Task: estimate the HSE result for ZnGeP2 (Pna21).
Answer: V/N 20.1 Å³/atom
In experiments on ZnGeP2 (I-42d), the volume is 20.05 Å³/atom (diffraction).

Q: What does r²SCAN give for PaCuC2 (P4/nmm)?
A: The V/N is 11.9 Å³/atom.

Task: estimate the r²SCAN result for Al3Ni2La5 (Cmcm).
Answer: V/N 25.6 Å³/atom

Q: What does HSE06+D3 give for SbSiTe3 (P-31c)?
A: The V/N is 29.8 Å³/atom.

Task: estimate the r²SCAN result for AlY3H (Pm-3m).
Answer: V/N 22.0 Å³/atom

Q: What does r²SCAN give for VSc6B8N3 (P-3m1)?
A: The V/N is 10.0 Å³/atom.

Task: estimate the r2SCAN+U result for CrMoO3 (R3c).
Answer: V/N 10.8 Å³/atom

Q: What does rev-vdW-DF2 give for Sn4Sb3 (R-3m)?
A: The V/N is 29.8 Å³/atom.